Computed values

monoclinic TiSn3S2Se6 [Cm, no. 8], 2D sheet, 1 layer; r2SCAN+D3(BJ); calculated energy gap: 0.35 eV
tetragonal Zr5TaZn4 (110) [P4/mmm, no. 123], 4.7 Å film; HSE06 (remark: doubtful); DOS within ~0.2 eV of EF: 0.844 states/eV per atom
BIn3Sb2As2 [Cmm2]; PBEsol; DOS within ~0.4 eV of EF: 0.164 states/eV per atom
monoclinic In4AlN2As3 [Cm, no. 8]; r2SCAN+SOC; DOS within ~0.4 eV of EF: 0.102 states/eV per atom
InBi [P4/nmm], (101) surface, 3.5 Å film; SevenNet-l3i5 (machine-learned potential); surface formation energy: 0.32 J m-2
triclinic ordered Al0.75Ga0.25P0.25As0.5Sb0.25 [P1, no. 1]; PET-OMat-S (machine-learned potential); heat of formation: -0.37 eV per atom
rhombohedral RbTlI2 (11-20) [R3m, no. 160], 7.4 Å film; MACE-MPA-0 (machine-learned potential); surface formation energy: 0.15 J m-2
BaMn2Bi2 [I4/mmm]; r²SCAN (remark: not the ground state); DOS within ~0.2 eV of EF: 0.739 states/eV per atom; spin polarization ratio near the Fermi energy: -52.22 %; largest local magnetic moment (spin contribution): 4.088 Bohr magnetons; vs expt.: ordered moment = 3.83 μB (ThCr2Si2-type, single crystal, for Mn, 4 K, single-crystal neutron diffraction)
TaRh2 [Pnma]; r²SCAN; lattice parameter a: 5.376 angstrom; lattice constant b: 4.194 angstrom; unit-cell parameter c: 8.044 angstrom; density: 14.17 g/cm³; average distance from each atom to its closest neighbor: 2.610 angstrom; minimum distance between any two atoms: 2.604 angstrom
NbIr [P4/mmm], Li substituting for Nb, 1 in 16; r2SCAN+rVV10; ΔE_sub: 1.24 eV
tetragonal MgPd14Sb [P4/mmm, no. 123], indium replacing palladium (site 1 of 5), 1 in 28; vdW-DF-cx; DOS within ~0.4 eV of EF: 1.056 states/eV per atom
hexagonal LaPd4B [P6/mmm, no. 191], neutral vacant palladium site (6-fold site), 36-atom cell, from the pure elements; OFR2 (remark: doubtful: it includes the strain energy of another functional's geometry); formation energy: 1.58 eV
monoclinic Sc4IrCuAuIn [P2/m, no. 10]; SevenNet-l3i5 (machine-learned potential); S-wave velocity of the polycrystalline material: 1.570 km/s; Debye temperature ΘD from the average sound velocity: 196.4 K
Mg2TiGeN4 [Pmn21]; HSE06; heat of formation: -1.01 eV per atom
Sc8As3Te4S [R-3m], neutral As-on-Sc antisite (next to 2 As, 1 S and 3 Te), 32-atom cell, from the pure elements; PET-MAD-S 1.6 (machine-learned potential); formation energy: 3.29 eV
ZrPt4S5Se5 [Cm], sheet, 2 layers; HISS+SOC; calculated lowest direct bandgap: 1.786 eV
monoclinic ordered MgAl0.5In1.5Te4 [C2, no. 5]; HSE06; calculated energy gap: 1.47 eV
CdSnCl6 [R-3], (11-20) surface, 9.4 Å film; PBEsol; electron affinity (EA): 6.29 eV
monoclinic ordered In0.5Ga1.5NAs (010) [Cm, no. 8], 5.4 Å film; HSE06; calculated lowest direct bandgap: 1.322 eV
rhombohedral Sr4MoO6 [R-3c, no. 167], potassium replacing strontium (6-fold site), 1 in 16; LDA; DOS within ~0.4 eV of EF: 0.374 states/eV per atom; spin polarization ratio near the Fermi energy: 54.92 %; total spin moment per cell: 6.978 Bohr magnetons; largest local magnetic moment (spin contribution): 1.510 Bohr magnetons
Zn4SSe3 [P-43m], neutral Zn interstitial, 32-atom cell; r²SCAN; displacement d_max of the most displaced host atom: 0.120 angstrom
cubic strontium metasilicate [Pm-3m, no. 221], iridium replacing silicon, 1 in 8; vdW-DF-C09 (remark: doubtful: differences from other cells or methods may come from unequal k-meshes, smearings or other settings); largest local magnetic moment (spin contribution): 0.466 Bohr magnetons
hexagonal MgZn2S3 [P6_3mc, no. 186], neutral vacant zinc site (site 2 of 2), 36-atom cell, from the pure elements; SevenNet-0 (machine-learned potential); formation energy: 3.74 eV
trigonal Ir2Rh (0001) [P-3m1, no. 164], 6.6 Å film; LDA; WF: 5.74 eV